First-principles data

Compound; Symmetry; Case; Functional; Remark; Result; measured
InGa₃Sb₃As; R3m, No. 160; -; r²SCAN; -; "lattice constant a 4.336 Å; lattice constant c 42.40 Å; density 5.514 g/cm³; mean distance to the nearest neighbour 2.605 Å; shortest distance from Ga to its first shell of neighbours 2.457 Å; longest distance from Ga to its first shell of neighbours 2.656 Å"; -
PtCuAl; Imma, No. 74; -; r²SCAN; -; "lattice constant a 4.707 Å; lattice constant b 5.203 Å; lattice constant c 6.562 Å; density 11.81 g/cm³; mean distance to the nearest neighbour 2.491 Å"; -
HfTiPd₂Ni₂Al₂; Pmn2₁, No. 31; +1% biaxial strain in the (001) plane; r²SCAN; -; "lattice constant a 4.384 Å; lattice constant b 8.800 Å; lattice constant c 6.032 Å; density 8.714 g/cm³; mean distance to the nearest neighbour 2.603 Å; shortest distance from Al to its first shell of neighbours 2.587 Å"; -
Pb5GeO8; P-1; +1% biaxial strain in the (001) plane; r²SCAN+rVV10; -; "lattice constant a 5.281 Å; lattice constant b 5.512 Å; lattice constant c 7.938 Å; density 9.130 g/cm³; mean distance to the nearest neighbour 2.046 Å; shortest distance from Pb to its first shell of neighbours 2.116 Å"; -
Li₃AsSSe₃; Cm, No. 8; Cm order with 50% unlike pairs; r²SCAN; -; "lattice constant a 8.295 Å; lattice constant b 8.298 Å; lattice constant c 6.694 Å; density 3.307 g/cm³; mean distance to the nearest neighbour 2.336 Å"; -
In4Ga2Te3Se3; P3m1; at 8 GPa; HSE06+D3; -; "lattice constant a 3.899 Å; lattice constant c 23.54 Å; density 6.530 g/cm³; mean distance to the nearest neighbour 2.575 Å; shortest distance from In to its first shell of neighbours 2.518 Å; longest distance from In to its first shell of neighbours 2.718 Å"; -
Y₂ZrIr₃; P4/mmm, No. 123; +1% biaxial strain in the (001) plane; r²SCAN; -; "lattice constant a 3.315 Å; lattice constant c 10.66 Å; density 11.98 g/cm³; mean distance to the nearest neighbour 2.883 Å; shortest distance from Zr to its first shell of neighbours 2.817 Å; longest distance from Zr to its first shell of neighbours 2.817 Å"; -
TiVGe4; F222; +0.8% biaxial strain in the (001) plane; r²SCAN; -; "lattice constant a 4.964 Å; lattice constant b 8.572 Å; lattice constant c 8.630 Å; density 7.042 g/cm³; mean distance to the nearest neighbour 2.589 Å; shortest distance from Ti to its first shell of neighbours 2.588 Å"; -
CaCoS2O8; C2/m; spins parallel; GGA-PBEsol; -; "lattice constant a 7.978 Å; lattice constant b 5.236 Å; lattice constant c 7.020 Å; density 3.302 g/cm³; mean distance to the nearest neighbour 1.595 Å"; -
Mn₄CoPtNi₄; P4/m, No. 83; +3% biaxial strain in the (001) plane; GGA-PBEsol; not the ground state; "lattice constant a 5.902 Å; lattice constant c 3.425 Å; density 9.860 g/cm³; mean distance to the nearest neighbour 2.466 Å; shortest distance from Co to its first shell of neighbours 2.504 Å; longest distance from Co to its first shell of neighbours 2.509 Å"; -
Sc₂TiNbGe₂; P-4m2, No. 115; +1.5% biaxial strain in the (001) plane; r²SCAN; -; "lattice constant a 3.971 Å; lattice constant c 7.292 Å; density 5.428 g/cm³; mean distance to the nearest neighbour 2.798 Å; shortest distance from Sc to its first shell of neighbours 2.857 Å; longest distance from Sc to its first shell of neighbours 2.867 Å"; -
Hf₂MoIn; P4/mmm, No. 123; -; r²SCAN; -; "lattice constant a 3.447 Å; lattice constant c 6.697 Å; density 11.85 g/cm³; mean distance to the nearest neighbour 2.911 Å"; -
Cs₂GeClBr₃; Immm, No. 71; -; r²SCAN; -; "lattice constant a 5.305 Å; lattice constant b 5.500 Å; lattice constant c 18.03 Å; density 3.873 g/cm³; mean distance to the nearest neighbour 3.002 Å"; -
ZrNbSe₃Te; Pm, No. 6; +1.5% biaxial strain in the (001) plane; r²SCAN+rVV10; -; "lattice constant a 6.465 Å; lattice constant b 3.724 Å; lattice constant c 12.65 Å; density 5.981 g/cm³; mean distance to the nearest neighbour 2.670 Å; shortest distance from Te to its first shell of neighbours 2.819 Å"; -
alpha-GeSe; Pnma; +0.75% uniaxial strain along [010]; r²SCAN+rVV10; -; "lattice constant a 11.00 Å; lattice constant b 3.832 Å; lattice constant c 4.501 Å; density 5.305 g/cm³; mean distance to the nearest neighbour 2.553 Å; shortest distance from Se to its first shell of neighbours 2.553 Å"; "GeSe (Pnma): a = 10.842, b = 3.839, c = 4.395 Å (295 K, powder XRD, on the paper's own axes); unstrained GeSe (orthorhombic, Pnma): density 5.6 g/cm³ (298 K)"
Al7PSb6; I-4m2; -; HSE; -; "lattice constant a 4.292 Å; lattice constant c 42.45 Å; density 4.037 g/cm³; mean distance to the nearest neighbour 2.616 Å; shortest distance from P to its first shell of neighbours 2.474 Å; longest distance from P to its first shell of neighbours 2.474 Å"; -